MACE-MPA-0 (machine-learned potential) predicts that Th₂P₂SeS (P2₁/m, No. 11) (at 4 GPa) has a volume of 21.3 Å³/atom. GGA-PBEsol predicts that strontium lanthanum gallate (SrLaGaO₄) (I4mm, No. 107) (-1.5% biaxial strain in the (110) plane) has a strain normal to the (110) plane of 1.308 %. r²SCAN predicts that Pb₃Si₇ (R3m, No. 160) has an energy of formation of 0.35 eV/atom. rev-vdW-DF2 predicts that Y2Ge2O5 (P-3m1) has an energy of formation of -2.33 eV/atom. PET-OMAD-S (machine-learned potential) predicts that CaSrZr₂O₆ (P4/mmm, No. 123) (at 15 GPa) has a volume of 12.8 Å³/atom. MACE-MPA-0 (machine-learned potential) gives MgAl₂HfO₆ (P4/mmm, No. 123) (remark: without LO-TO splitting) a top optical phonon of 842 cm-1. GGA-PBEsol gives Ge₅Sn (I4̄m2, No. 119) a computed band gap of 0.00 eV. GGA-PBE gives LiC (Immm, No. 71) (+1% biaxial strain in the (010) plane) a hole mass (harmonic mean over directions) of 1.844 m_e, an energy relative to the unstrained cell of 0.610 meV/atom and a mean in-plane stress, positive in tension of 0.896 GPa. r²SCAN gives Sn3Si4C5Ge2 (Cm) (at 1.5 GPa) a volume of 15.0 Å³/atom. GGA-PBE gives selenium (Se) (C2/m, No. 12) (remark: doubtful) a density of states within about 0.2 eV of the Fermi level of 0.192 states/eV per atom. GGA-PBEsol predicts that K2WAgBr6 (Fm-3m) (at 2 GPa) has a density of states within about 0.2 eV of the Fermi level of 1.093 states/eV per atom. GGA-PBE gives La₅YO₉ (R3, No. 146) a volume of 16.1 Å³/atom. GGA-PBE gives NaCrS2 (C2/m) a volume of 17.9 Å³/atom. As measured, NaCrS2 (R-3m) has a volume of 17.77 Å³/atom (300 K, diffraction). LDA gives RuNiGe₄ (R3̄m, No. 166) a density of states within about 0.2 eV of the Fermi level of 0.504 states/eV per atom. PBE+D3 predicts that Ge2N2O (Imm2) (-1.5% uniaxial strain along [010]) has a mean electron mass of 0.33 m_e. LDA gives NiCu2Sn (P-6m2) a volume of 15.0 Å³/atom. Experimentally, NiCu2Sn (Fm-3m) has a volume of 13.26 Å³/atom (diffraction). GGA-PBEsol gives ZrSnC₂ (P4̄m2, No. 115) (remark: without LO-TO splitting) a top optical phonon of 651 cm-1. GGA-PBEsol gives PZT 50/50 (Pb₂ZrTiO₆) (Amm2, No. 38) (-2% uniaxial strain along [100]) (remark: doubtful) a mean electron mass of 0.48 m_e. MACE-MPA-0 (machine-learned potential) gives A-type Pr2O3 (P-3m1) (-1% biaxial strain in the (10-10) plane) a volume of 15.9 Å³/atom. Experiment gives unstrained Pr2O3 (P321) a volume of 15.40 Å³/atom (diffraction). rVV10 predicts that gallium(III) nitride (GaN) (P6̄m2, No. 187) has a computed smallest direct gap of 1.367 eV. Experiment gives GaN (2H, P63mc) a band gap of 3.44 eV (direct). optB88-vdW predicts that AuGaPAs (Pm, No. 6) has a computed band gap of 0.00 eV. SevenNet-0 (machine-learned potential) gives Hf2NbC3 (P-3m1) (remark: without LO-TO splitting) a top optical phonon of 602 cm-1. MACE-MPA-0 (machine-learned potential) gives AgCd₂GaO₄ (P2/m, No. 10) (remark: without LO-TO splitting) a top optical phonon of 472 cm-1. GGA-PBE gives Fe₇Rh₄Ni₃ (Pm, No. 6) a net moment of 1.55 μB/atom. HSE predicts that SnTiS₄ (P3m1, No. 156) has a computed band gap of 1.25 eV. GGA-PBE gives delta-niobium mononitride a density of states within about 0.2 eV of the Fermi level of 0.527 states/eV per atom and a mean Fermi velocity of 7.833 10⁵ m/s. optB88-vdW predicts that CdBrI (P3m1, No. 156) has a bulk modulus of 20 GPa. optB88-vdW gives tungsten dinitride (WN₂) (P6̄m2, No. 187) (-1% uniaxial strain along [1-100]) a volume of 9.6 Å³/atom. Measurements on unstrained WN2 (R-3m) find a volume of 13.18 Å³/atom (diffraction). GGA-PBEsol gives Mg₂Cd₄Se₃Te₃ (P3m1, No. 156) (-2.4% uniaxial strain along [11-20], other dimensions held) a computed smallest direct gap of 0.354 eV. PBE+U gives Fe₂P₃O₁₀ (P2₁/m, No. 11) a volume of 12.0 Å³/atom. GGA-PBE predicts that LaYO3 (Cm) (-1% biaxial strain in the (001) plane) has a computed smallest direct gap of 3.699 eV. GGA-PBE gives CaMnO₂ (C2/m, No. 12) (-1.6% biaxial strain in the (001) plane) a net moment of 0.00 μB/atom.